Sr2Pt2Cd (Immm): calculated and measured properties

Volume: calculated: r²SCAN+rVV10 24.47 Å³/atom; PET-OMat-S (machine-learned potential) 25.61 Å³/atom; rev-vdW-DF2 25.15 Å³/atom; PET-OMAD-S (machine-learned potential) 24.13 Å³/atom; r2SCAN meta-GGA 24.9 Å³/atom; GGA-PBE 25.49 Å³/atom; GGA-PBEsol 24.22 Å³/atom; CHGNet 0.3.0 (machine-learned potential) 25.39 Å³/atom; MACE-MPA-0 (machine-learned potential) 25.45 Å³/atom | measured: 24.86 Å³/atom (293 K, diffraction)